Calculated properties

According to HSE, K₂AsP (space group P2₁2₁2₁) has a mean atomic volume of 29.9 A^3/atom.

Experiment gives Sb2Te3 (R-3m) a volume of 31.24 Å³/atom (diffraction). At the r²SCAN+rVV10 level, Sb₂Te₃ (space group Pnma) (treated as non-magnetic) shows a mean atomic volume of 33.7 A^3/atom.

According to r²SCAN+rVV10, HgGaAsS (space group Pmn2₁) has a mean atomic volume of 23.8 A^3/atom.

According to optB86b-vdW, ScZr₂B₂N₂ (space group R3̄m) has a mean atomic volume of 11.0 A^3/atom.

According to r²SCAN, ThZr₆Ni₇In₃PbBi₃ (space group R3) has a mean atomic volume of 20.3 A^3/atom.

At the r²SCAN level, Ta₄CoSi (space group P4/mbm) shows a mean atomic volume of 15.7 A^3/atom.

At the r²SCAN level, Mg₂HfZr₃N₆ (space group P6₃/mmc) shows a mean atomic volume of 11.6 A^3/atom.

At the r²SCAN+D4 level, Si₂S (space group P6₃/mmc) shows a mean atomic volume of 21.8 A^3/atom.

At the r²SCAN+rVV10 level, Hf(CN₂)₂ (space group Fddd) shows a mean atomic volume of 10.4 A^3/atom.

At the r²SCAN level, CaScAlSi₂ (space group Pnma) shows a mean atomic volume of 19.2 A^3/atom.

According to r²SCAN+D4, GaSiTe₂ (space group P3m1) has a mean atomic volume of 29.2 A^3/atom.

In the lab, Li2BeSiO4 (Pc) shows a volume of 8.88 Å³/atom (diffraction). According to r²SCAN, Li2BeSiO4 (space group Pc) has a mean atomic volume of 8.8 A^3/atom.

According to r²SCANh, cubic SrHfO3 (space group Pm-3m) has a mean atomic volume of 13.9 A^3/atom.

At the r²SCAN level, Mn2TiSi (space group Fm-3m) shows a mean atomic volume of 11.9 A^3/atom.

Measurements on HfO2 (P21/c) find a volume of 11.53 Å³/atom (diffraction). At the r²SCAN level, t-HfO₂ shows a mean atomic volume of 11.1 A^3/atom.

At the r²SCAN level, Y8O7 (space group Fm-3m) shows a mean atomic volume of 15.0 A^3/atom.

According to GGA-PBEsol, Hf₃Zr₂C₂ (space group P3m1) has a mean atomic volume of 16.9 A^3/atom.

According to r²SCAN, ScNb2O2N3 (space group Cmcm) has a mean atomic volume of 13.0 A^3/atom.

Experimentally, MnAlF5 (Cmcm) has a volume of 12.03 Å³/atom (diffraction). At the r²SCAN+U level, MnAlF5 (space group Cmcm) shows a mean atomic volume of 12.1 A^3/atom.

According to r²SCAN, Li₂PdH₃ (space group Cmcm) has a mean atomic volume of 8.0 A^3/atom.

At the r²SCAN+D4 level, TmYO₂BrCl (space group P3m1) shows a mean atomic volume of 19.7 A^3/atom.

According to r²SCAN+rVV10, Sr₂CdBiAs (space group Cmc2₁) has a mean atomic volume of 31.2 A^3/atom.

At the r²SCAN level, Mo₂Ga₃Al₇ (space group P321) shows a mean atomic volume of 15.2 A^3/atom.

According to r²SCAN, Sr₂Zr₇O₁₆ (space group P1̄) has a mean atomic volume of 12.7 A^3/atom.